optB88-vdW predicts that GaBNAs in Amm2 has an average volume per atom of 16.9 Å3/atom.
r²SCAN+D3(BJ) gives Hf1 S2 Se2 Sn1 in P3̄m1, no. 164 an average volume per atom of 24.0 Å3/atom.
PBEsol predicts that Ge2 W1 in I4/mmm, no. 139 has an average volume per atom of 14.9 Å3/atom.
r2SCAN gives Cu1 La2 Li1 Zn4 in Amm2, no. 38 an average volume per atom of 19.5 Å3/atom.
BLYP predicts that As2 Ca1 Mg1 Na2 in P4̄m2, no. 115 has an average volume per atom of 27.6 Å3/atom.
PBEsol gives Bi1 In4 N1 P2 in Pmm2, no. 25 an average volume per atom of 25.1 Å3/atom.
r2SCAN gives H1 Na1 Se1 Zn1 in R3̄m, no. 166 an average volume per atom of 18.3 Å3/atom.
HSE06 gives Ba2 Br6 K1 Tl1 in R3, no. 146 an average volume per atom of 43.7 Å3/atom.
LDA gives Nb4 Rh4 Sb1 Sn3 in P4̄3m, no. 215 an average volume per atom of 19.0 Å3/atom.
r2SCAN predicts that AlB2As3 in Cm has an average volume per atom of 16.6 Å3/atom.
SCAN+rVV10 predicts that SrAg2PbCl6 in R-3 has an average volume per atom of 28.3 Å3/atom.
PET-OMat-S (machine-learned potential) predicts that tetragonal SiS2 in I-42d (+2.25% uniaxial strain along [110]) has an average volume per atom of 23.6 Å3/atom. In experiments on unstrained SiS2 (I-42d), the volume is 21.34 Å³/atom (diffraction).